Simulation summary

When BeSe (F-43m) is measured, the band gap is 4.0 eV. CAM-B3LYP gives zinc-blende BeSe (F-43m) a calculated band gap E_g of 6.46 eV.

HSE03 predicts that Mn4Rh4Bi3Sb (P-43m, no. 215) has a calculated band gap E_g of 0.00 eV.

DFT-HSE06 gives In4Bi (P-3m1, no. 164) (+0.8% uniaxial strain along [1-100]) a calculated band gap E_g of 0.00 eV.

DFT-PBEsol predicts that In2Ga5Sb7 (R3m) has a calculated band gap E_g of 0.00 eV.

DFT-r2SCAN gives AgInSnTe2Se2 (P1) a calculated band gap E_g of 0.93 eV.

DFT (LDA) gives Mg2CdZnSe4 (Amm2, no. 38) a calculated band gap E_g of 1.45 eV.

r2SCAN+D3(BJ) predicts that MgAlBF8 (Cm, no. 8) has a calculated band gap E_g of 8.36 eV.

In the lab, AlAs (F-43m) shows a band gap of 2.16 eV. r2SCAN+D3(BJ) gives zinc-blende aluminum arsenide a calculated band gap E_g of 1.80 eV.

DFT-r2SCAN predicts that Ag2InBSe4 (I-4, no. 82) has a calculated band gap E_g of 0.92 eV.

DD-r2SCANH gives CsK2Br3 (P-3m1, no. 164) a calculated band gap E_g of 7.46 eV.

DFT-PBEsol predicts that SnSi7 (P3m1) (-1.6% uniaxial strain along [1-100]) has a calculated band gap E_g of 0.00 eV.

DFT-PBEsol predicts that LaScIn2O6 (R-3) has a calculated band gap E_g of 2.85 eV.

Measurements on CuGaO2 (R-3m) find a band gap of 2.55 eV (powder, optical absorption). evGW0@PBEsol gives delafossite copper gallium oxide a calculated band gap E_g of 2.36 eV.

DFT-HSE06 gives ZnAl4Sb4S (R3m) (+2.25% shear strain between [0001] and [1-100]) a calculated band gap E_g of 1.08 eV.

In the lab, Cd0.75Hg0.25Te (alloy, F-43m) shows an optical gap of 1.15 eV (film, electrodeposited as x = 0.72, annealed at 300 C with Hg loss, optical absorption). rSCAN predicts that Cd3HgTe4 (R3m, no. 160) (+2.25% uniaxial strain along [1-100]) has a calculated band gap E_g of 0.41 eV.

MS-PBEl predicts that Ga3Al5N8 (P3m1, no. 156) has a calculated band gap E_g of 3.24 eV.

DFT-PBEsol gives TiRuIrAl (F-43m, no. 216) (remark: doubtful: the gap is so narrow that the bands may be crossed or inverted) a calculated band gap E_g of 0.06 eV.

DFT-r2SCAN gives Sn5Ge3 (P1, no. 1) a calculated band gap E_g of 0.00 eV.

Experiment gives unstrained Mg3N2 (Ia-3) a band gap of 2.8 eV. optB88-vdW gives magnesium nitride (P63/mmc, no. 194) (+3% biaxial strain in the (0001) plane) a calculated band gap E_g of 1.13 eV.

DFT-PBEsol gives SrSbAs (P3m1, no. 156) (on the lattice of BaSbAs) a calculated band gap E_g of 0.00 eV.

DFT-HSE06 predicts that CuBiSe2 (R3m, no. 160) has a calculated band gap E_g of 0.65 eV.

In experiments on ZnTe (P63mc), the band gap is 2.3 eV (nanostructure, micro-photoluminescence of single nanowires at room temperature). DFT-r2SCAN gives wurtzite zinc telluride a calculated band gap E_g of 1.84 eV.

HSE06+D3(BJ) gives Al2HfN2 (C2/m, no. 12) a calculated band gap E_g of 0.00 eV.

DFT-HSE06 gives In2Ga3As3Bi2 (R3m, no. 160) a calculated band gap E_g of 0.00 eV.